Computed values

* BaLi2Ni3 in P6/mmm: GGA-PBEsol in-plane ρ0 × λ (⊥ c) 15.68 10⁻¹⁶ Ω m², c-axis resistivity–mean free path product 30.59 10⁻¹⁶ Ω m², Poisson's ratio (Hill) 0.323, polycrystalline P-wave velocity 4.058 km/s, transverse acoustic velocity vT in polycrystalline form 2.075 km/s, Debye temperature ΘD from the average sound velocity 279.9 K
* Al4Co in R-3m: HSE calculated VBM–CBM gap 0.00 eV
* Br5ClGe2Sr in Cm: HSE (remark: doubtful: it includes the strain energy of another functional's geometry) enthalpy of mixing ΔH_mix from the C2/m end members SrGe2Br6 and SrGe2Cl6 4.617 meV per atom
* Ga2LaZn in P4/mmm: HSE B0 60 GPa
* Li3O4Rh in Cmmm, -2% biaxial strain in the (010) plane: HSE longest Li–neighbour distance in the first coordination sphere 2.193 Å, strain perpendicular to the (010) plane 1.894 %
* H2HfSe in R-3m, -3% biaxial strain in the (0001) plane, other dimensions held: MACE-MPA-0+D3(BJ) (machine-learned potential) E(ε) − E(0) 21.19 meV per atom, mean in-plane stress (negative in compression) -9.732 GPa
* La2Se3 in C2/c: r²SCAN frequency of the lowest Γ-point optical mode (negative values denote imaginary frequencies) 55.81 cm⁻¹, κl,avg (300 K) 1.879 W/m·K, directionally averaged lattice thermal conductivity at 300 K without isotope scattering 1.893 W/m·K
* B2FeMn in Amm2, +3% biaxial strain in the (001) plane: GGA-PBEsol (remark: without LO-TO splitting) maximum zone-center phonon frequency (no LO-TO splitting) 709 cm⁻¹
* AgCu7S4 in Cm: rVV10 mass per unit volume 5.924 g cm⁻³, mean nearest-neighbour (NN) spacing 2.340 Å, a 14.05 Å, unit cell dimension b 3.822 Å, cell parameter along the c axis 7.727 Å, angle β between the conventional lattice vectors a and c 113.1 °
* AlN2Y in P3m1: LDA cell volume per atom 13.8 Å^3/atom
* Fe2Ge2La in I4/mmm: r²SCAN cell volume per atom 17.2 Å^3/atom
* LiO6Sc2Ta in R3: WC (remark: without LO-TO splitting) maximum zone-center phonon frequency (no LO-TO splitting) 733 cm⁻¹
* BaSrIr2Ge6 in Amm2: LDA formation enthalpy -0.59 eV/atom
* B2 LuZn: r2SCAN+SOC cell volume per atom 20.6 Å^3/atom [measured: volume = 21.27 Å³/atom (diffraction)]
* La2CdCu in P4/mmm: LDA density of electronic states g(E) within roughly 0.2 eV on either side of the Fermi level 1.041 states/eV per atom, mean Fermi speed 3.549 10⁵ m/s
* Cu3OS3Sr in Pm: HSE cell volume per atom 19.8 Å^3/atom